HSE06 run on In4NP3 [Pmm2, no. 25], neutral antisite N on the P sublattice (site 2 of 2), 32-atom supercell, elemental reference states finished: formation energy = 1.67 eV
PBEsol run on BaSrCa2Sb2O [Imm2, no. 44] finished: volume = 28.9 Å³/atom
HSE06 run on BaTiSe3 [P3m1] finished: calculated band gap = 1.23 eV [measured: BaTiSe3 (P31c): band gap 0.2 eV (lowest absorption edge in polarised infrared transmission)]
r²SCAN+SOC run on HfRuRhIn [F-43m, no. 216] finished: density of states within about 0.4 eV of the Fermi level = 0.175 states/eV per atom
MACE-MPA-0 (machine-learned potential) run on Sc3S2 [R-3m, no. 166] finished: formation energy = -1.51 eV/atom
LDA run on Pt3Al [I4/mcm, no. 140] finished: density of states within about 0.4 eV of the Fermi level = 0.505 states/eV per atom
LDA run on Co3Pt3Ni2 (100) surface [Immm, no. 71], thickness t = 9.1 Å (remark: doubtful: it includes the strain energy of another functional's geometry) finished: surface energy = 3.08 J/m2
r2SCAN run on Ca2SbAt [R-3m, no. 166] finished: calculated widest gap near the Fermi level = 1.604 eV, calculated gap between filled and empty levels = 1.604 eV
r2SCAN run on Ru3Pt2Ni [P3m1], (11-20) surface, 4.1 Å film (remark: doubtful) finished: work function = 4.83 eV
HSE12 run on Fe6BSi2 [P31m, no. 157] finished: density of states within about 0.4 eV of the Fermi level = 0.233 states/eV per atom, spin polarisation near the Fermi level = -20.08 %, largest spin moment on one atom = 2.782 μB
LDA run on KZrF5 (001) surface [Immm, no. 71], thickness t = 9.1 Å finished: calculated band gap = 5.90 eV
r2SCAN run on ordered PbS0.25Se0.25Te0.5 [P2/m, no. 10], neutral Pb monovacancy (next to 2 S, 1 Se and 3 Te), 32-atom supercell, elemental reference states finished: formation energy = 2.45 eV
PBEsol+D3(BJ) run on Ag4Hg2SeSI4 [Cm, no. 8] (remark: doubtful: it includes the strain energy of another functional's geometry) finished: energy of mixing from Ag2HgSI2 and Ag2HgSeI2 in the Cmc21 structure = 0.487 meV/atom
r²SCAN+D3(BJ) run on Ga3NP2 [Imm2, no. 44], neutral antisite Ga on the P sublattice, 30-atom supercell, elemental reference states finished: formation energy = 2.66 eV
PBEsol run on Bi3InSe6 [Cmc2_1, no. 36] finished: bulk modulus = 46 GPa
AM05 run on Sr2WO4 [Fmmm, no. 69] finished: density of states within about 0.4 eV of the Fermi level = 0.342 states/eV per atom
r²SCAN+D4 run on ordered Mg0.5Cd0.5S0.25Te0.75 (010) surface [Cm, no. 8], thickness t = 6.7 Å finished: surface energy = 0.45 J/m2
r2SCAN run on SrSnO3 [R-3c, no. 167], substitutional Si impurity at the Sn site, 1 in every 8 substituted finished: substitution energy = -2.13 eV
HSEsol run on Sc3Ru2Ir [P-3m1, no. 164] finished: calculated band gap = 0.00 eV
r2SCAN run on CoNiCu3 (110) surface [I4mm, no. 107], thickness t = 3.5 Å finished: density of states within about 0.2 eV of the Fermi level = 0.717 states/eV per atom, spin polarisation near the Fermi level = -54.52 %, largest spin moment on one atom = 2.052 μB
r2SCAN run on Ga7Te10 [R32], Bi substituting for Te (site 3 of 5), 1 in 20 finished: lattice constant a = 14.71 Å, lattice constant c = 18.03 Å, mean distance from the doped site to its 2 nearest neighbours = 2.726 Å, change in volume per atom = 1.660 %
rVV10 run on HBiSe2O6 [Cc], sheet, 2 layers (remark: doubtful) finished: ionization potential = 5.61 eV
r2SCAN run on CaCu9Cd2 [P4/mbm], (100) surface, 12.4 Å film finished: surface energy = 1.41 J/m2
r2SCAN run on ordered Ga0.75Al0.25As0.125Sb0.875 [P3m1, no. 156], neutral antisite As on the Al sublattice (site 1 of 2), 48-atom supercell (remark: doubtful) finished: net spin moment of the cell = 0.222 μB, largest spin moment on one atom = 0.030 μB